First-principles data

With GGA-PBE, we obtain for Ba2SbI (P4/mmm, tetragonal) a lattice constant a of 5.074 Å, a lattice constant c of 7.016 Å, a density of 4.812 g/cm³, a mean distance to the nearest neighbour of 3.508 Å, a shortest distance from Ba to its first shell of neighbours of 3.508 Å and a longest distance from Ba to its first shell of neighbours of 3.588 Å. With GGA-PBEsol, we obtain for ordered Cd0.2Hg0.8S (R3m, rhombohedral) ((0001) biaxial strain, ε = -2.4%) a lattice constant a of 4.050 Å, a lattice constant c of 51.92 Å, a density of 7.261 g/cm³, a mean distance to the nearest neighbour of 2.511 Å, a shortest distance from S to its first shell of neighbours of 2.507 Å and a longest distance from S to its first shell of neighbours of 2.529 Å. Experiment gives unstrained ZrO2 (monoclinic, P21/c) a density of 5.65 g/cm³. With GGA-PBEsol, we obtain for anatase-type zirconia (I4_1/amd, tetragonal) (+1% strain applied along the [001] axis) a lattice constant a of 3.988 Å, a lattice constant c of 10.77 Å, a density of 4.779 g/cm³, a mean distance to the nearest neighbour of 2.065 Å, a shortest distance from O to its first shell of neighbours of 2.065 Å and a longest distance from O to its first shell of neighbours of 2.156 Å. Experiment gives NiSi (Pmmn) a = 3.027 Å (powder XRD, on the paper's own axes). Experiment gives unstrained NiSi (B31 (MnP type), Pnma) a density of 5.86 g/cm³. Calculations on nickel monosilicide (NiSi) (Pmmn, orthorhombic) (+2.4% strain applied along the [010] axis) with GGA-PBE yield a lattice constant a of 2.968 Å, a lattice constant b of 3.351 Å, a lattice constant c of 4.713 Å, a density of 6.148 g/cm³, a mean distance to the nearest neighbour of 2.355 Å and a shortest distance from Si to its first shell of neighbours of 2.355 Å. As measured, MnS (Fm-3m) at ambient pressure has a density of 4 g/cm³. Calculations on MnS (P63/mmc) (at 3 GPa) with GGA-PBE yield a lattice constant a of 3.461 Å, a lattice constant c of 5.859 Å, a density of 4.753 g/cm³, a mean distance to the nearest neighbour of 2.478 Å, a shortest distance from Mn to its first shell of neighbours of 2.478 Å and a longest distance from Mn to its first shell of neighbours of 2.478 Å. Calculations on H2MnFeO4 (Pmc21) (at 4 GPa) with r2SCAN meta-GGA yield a lattice constant a of 3.021 Å, a lattice constant b of 4.477 Å, a lattice constant c of 9.687 Å, a density of 4.482 g/cm³, a mean distance to the nearest neighbour of 1.380 Å and a shortest distance from O to its first shell of neighbours of 0.995 Å. Calculations on WTeO6 (R-3, rhombohedral) ((0001) biaxial strain, ε = +1%) with GGA-PBE yield a lattice constant a of 5.223 Å, a lattice constant c of 13.19 Å, a density of 6.515 g/cm³, a mean distance to the nearest neighbour of 1.919 Å, a shortest distance from W to its first shell of neighbours of 1.918 Å and a longest distance from W to its first shell of neighbours of 1.918 Å. Calculations on WTi3Si4 (tungsten titanium silicide) (Pm, monoclinic) (-0.5% strain applied along the [100] axis) with GGA-PBEsol yield a lattice constant a of 4.898 Å, a lattice constant b of 3.662 Å, a lattice constant c of 6.348 Å, a density of 6.415 g/cm³, a mean distance to the nearest neighbour of 2.452 Å and a shortest distance from Si to its first shell of neighbours of 2.384 Å.